PBEsol run on ordered Hg0.5Zn0.5S0.5Se0.5 in R3m, no. 160, -1.2% [0001] uniaxial strain finished: lowest optical phonon at the zone centre (negative if imaginary) = 30.57 cm⁻¹
RPBE run on ZrO2 (zirconia) in P4_2/nmc, no. 137 finished: lowest optical phonon at the zone centre (negative if imaginary) = 25.72 cm⁻¹
LDA run on ordered Ga0.5Al0.5N in P3m1, no. 156, (0001)-plane biaxial strain: -2.4% finished: lowest optical phonon at the zone centre (negative if imaginary) = 180.3 cm⁻¹
MACE-MPA-0 (machine-learned potential) run on LaScInBiO6 in Pm finished: lowest optical phonon at the zone centre (negative if imaginary) = -66.66 cm⁻¹
PBEsol run on ReW3 in Immm, no. 71, +3% [001] uniaxial strain finished: lowest optical phonon at the zone centre (negative if imaginary) = 100.0 cm⁻¹
PBEsol run on SiC (silicon carbide) in P3m1, no. 156 finished: lowest optical phonon at the zone centre (negative if imaginary) = 163.1 cm⁻¹, mean electronic relative permittivity = 7.131, long-wavelength refractive index (mean over directions) = 2.670, birefringence (extraordinary less ordinary index) = 0.041 [experiment: SiC (3C, F-43m): electronic permittivity 6.38 (infrared transmission); SiC (6-layer polytype, P63mc): size of the birefringence 0.043 (at 589 nm, Thibault's sodium-light value); SiC (moissanite, P63mc): refractive index 2.69 (single crystal)]
PET-MAD-S 1.6 (machine-learned potential) run on delta-tungsten mononitride in P-6m2, no. 187, at p = 16 GPa finished: lowest optical phonon at the zone centre (negative if imaginary) = 462.1 cm⁻¹
PET-OMat-S (machine-learned potential) run on Al2Mo in P4/mmm, no. 123, (001)-plane biaxial strain: +1.5% finished: lowest optical phonon at the zone centre (negative if imaginary) = 164.1 cm⁻¹
PBEsol run on ordered K0.5Na0.5TaO3 in P4/mmm, no. 123 (remark: doubtful) finished: lowest optical phonon at the zone centre (negative if imaginary) = -32.21 cm⁻¹
PET-OMAD-S (machine-learned potential) run on ordered AlP0.25As0.5Sb0.25 in Pm, no. 6, (010)-plane biaxial strain: -1.5% finished: lowest optical phonon at the zone centre (negative if imaginary) = 51.92 cm⁻¹
PET-OMat-S (machine-learned potential) run on Ge2SSe, sheet finished: lowest optical phonon at the zone centre (negative if imaginary) = -117.6 cm⁻¹
SevenNet-0 (machine-learned potential) run on CoHgPb4 in I422 finished: lowest optical phonon at the zone centre (negative if imaginary) = -38.98 cm⁻¹
MACE-MPA-0 (machine-learned potential) run on GaPdCo6N2 in P4/mmm, no. 123 finished: lowest optical phonon at the zone centre (negative if imaginary) = 74.63 cm⁻¹
PBEsol run on ordered PbZr0.5Ti0.5O3 in Amm2, no. 38 finished: lowest optical phonon at the zone centre (negative if imaginary) = -57.83 cm⁻¹
PBEsol run on InLaSr2 in Fm-3m, no. 225 finished: lowest optical phonon at the zone centre (negative if imaginary) = 48.68 cm⁻¹
PBEsol run on InLuLi2O4 in I-4m2, no. 119 finished: lowest optical phonon at the zone centre (negative if imaginary) = 78.42 cm⁻¹, mean electronic relative permittivity = 4.106
PET-OMat-S (machine-learned potential) run on ordered Sn0.5Si1.5Ge3Pb in P31m, no. 157, (0001)-plane biaxial strain: -0.8% finished: lowest optical phonon at the zone centre (negative if imaginary) = 29.54 cm⁻¹
r2SCAN run on Ni3Zr3Sb4 in I-43d, no. 220 finished: lowest optical phonon at the zone centre (negative if imaginary) = 93.72 cm⁻¹
LDA run on GeS2 (germanium disulfide) in Ibam, no. 72 finished: lowest optical phonon at the zone centre (negative if imaginary) = 85.41 cm⁻¹
PET-MAD-S 1.6 (machine-learned potential) run on B5N2As3 in Imm2, no. 44 finished: lowest optical phonon at the zone centre (negative if imaginary) = 146.6 cm⁻¹
PBE run on NaGe2N3 in Cmc2_1, no. 36, -2.25% axial strain along [010] at fixed cross-section finished: lowest optical phonon at the zone centre (negative if imaginary) = 144.6 cm⁻¹, mean electronic relative permittivity = 5.089, long-wavelength refractive index (mean over directions) = 2.256
r2SCAN run on ordered InGa0.5Al0.5O3 in P-6m2, no. 187, at p = 8 GPa finished: lowest optical phonon at the zone centre (negative if imaginary) = 93.98 cm⁻¹
PBE run on AlIrRuTi in P4mm, no. 99, -1% [110] uniaxial strain finished: lowest optical phonon at the zone centre (negative if imaginary) = 136.1 cm⁻¹
PBEsol run on MoTi3CN3 in Amm2, no. 38 finished: lowest optical phonon at the zone centre (negative if imaginary) = 136.7 cm⁻¹
PBEsol run on In2PAs in P3m1, -1.5% uniaxial strain along [0001], other dimensions held finished: lowest optical phonon at the zone centre (negative if imaginary) = 41.66 cm⁻¹
r2SCAN+D3(BJ) run on SnHfS2Se2 in P3m1, no. 156, -2.25% axial strain along [11-20] at fixed cross-section finished: lowest optical phonon at the zone centre (negative if imaginary) = 19.52 cm⁻¹
PBEsol run on SnSSe, 2D form, both in-plane lattice constants changed by +3% finished: lowest optical phonon at the zone centre (negative if imaginary) = 131.6 cm⁻¹
vdW-DF-cx run on MoSSe, 2D form, both in-plane lattice constants changed by +3% finished: lowest optical phonon at the zone centre (negative if imaginary) = 196.1 cm⁻¹
GFN1-xTB (tight binding) run on Sn8Ge7C in F-43m, no. 216 finished: lowest optical phonon at the zone centre (negative if imaginary) = -26.49 cm⁻¹
PBEsol run on VAlS4 in I-4, no. 82 finished: lowest optical phonon at the zone centre (negative if imaginary) = 88.52 cm⁻¹
MACE-MPA-0 (machine-learned potential) run on GeSi6C6Sn in R3m finished: lowest optical phonon at the zone centre (negative if imaginary) = 60.84 cm⁻¹
PET-OMat-S (machine-learned potential) run on TaSiC2 in P-4m2, no. 115 finished: lowest optical phonon at the zone centre (negative if imaginary) = 203.0 cm⁻¹